First-principles data

Formula	Space group	Case	Method	Result	experiment
RbCuZrSe3	P21/m	-	r2SCAN	r2SCAN gap without the coupling 0.44 eV	RbCuZrSe3 (Cmcm): band gap = 0.95 eV (diffuse reflectance)
Ag2AlTi2S6	C2/m	-	r2SCAN	mean Bader charge (Ag) 0.47 e; mean Bader charge (Al) 2.37 e; mean Bader charge (Ti) 1.81 e; mean Bader charge (S) -1.16 e	-
K2LaYTe4	P2/m	-	r2SCAN+rVV10 shifted to the HSE06 gap	calculated onset above band gap 0.64 eV; onset of direct absorption at 10 per μm 2.88 eV; direct absorption at 589 nm 0.00 per μm; efficiency of an ideal solar cell 0.5 μm thick by direct absorption 7.0 %	-
K2AcPuS4	P2/m	-	r2SCAN+rVV10	sizes of spin moments (with spin-orbit coupling, Pu) 4.58 μB; net spin moment (with spin-orbit coupling) 4.85 μB per formula unit	-
GaRhS3	Pnma	-	r2SCAN shifted to the HSE06 gap	refractive index at 589 nm (along a) 2.87; refractive index at 589 nm (along b) 3.15; refractive index at 589 nm (along c) 2.94	-
Mg6Au5	Immm	-	r2SCAN	unscreened plasma energy of free electrons 6.33 eV; least unscreened plasma energy over polarisations 5.90 eV; lowest plasmon 8.21 eV; plasmonic quality −ε1/ε2 at 633 nm 1.5; sunlight absorbed by an opaque piece 18 %; daylight through a 10 nm film 25 %	-
Sr2CoRhO6	C2/m	-	HSE06	calculated gap of one spin 3.26 eV	-
AlNbO4	P2/c	-	r2SCAN	mean Bader basin volume (Al) 3.2 Å³; mean Bader basin volume (Nb) 8.9 Å³; mean Bader basin volume (O) 12.0 Å³	-
orthorhombic IrSi	-	-	r2SCAN	states at the Fermi level 0.35 per eV per atom	-
AgBiO(AsO4)	C2/c	-	r2SCAN	absorption of a small sphere in water (400 to 700 nm) 7.7 μm²/μm³; absorption of a small sphere in water (700 to 1350 nm) 11 μm²/μm³	-
Ba2Pb2Cu2TaO8Cl	P4/mmm	-	r2SCAN	volume 15.4 Å³ per atom	-
LaNiAuSn2	P4/nmm	119Sn Mössbauer resonance	r2SCAN	mean isomer shift against CaSnO3 or SnO2 1.76 mm/s	-
BaPtZn3	Imma	-	r2SCAN	elastic constant (C11) 79.3 GPa; elastic constant (C12) 30.1 GPa; elastic constant (C13) 74.4 GPa; elastic constant (C22) 125 GPa; elastic constant (C23) 31.0 GPa; elastic constant (C33) 100 GPa	-
NpBr4F	I4/m	-	r2SCAN+rVV10	mean Bader charge (Np) 2.32 e; mean Bader charge (Br) -0.40 e; mean Bader charge (F) -0.73 e	-
(NH4)2B12H12	Fm-3	-	r2SCAN+rVV10	electron density of states mass 0.59 m_e; effective density of conduction states at 300 K 1.1e+19 per cm³; distance to the next conduction band 0.79 eV; hole mass 16 m_e; hole density of states mass 22 m_e; effective density of valence states at 300 K 2.6e+21 per cm³	-
KLiPO3F·H2O	P21/c	-	r2SCAN	formation energy -2.17 eV per atom	-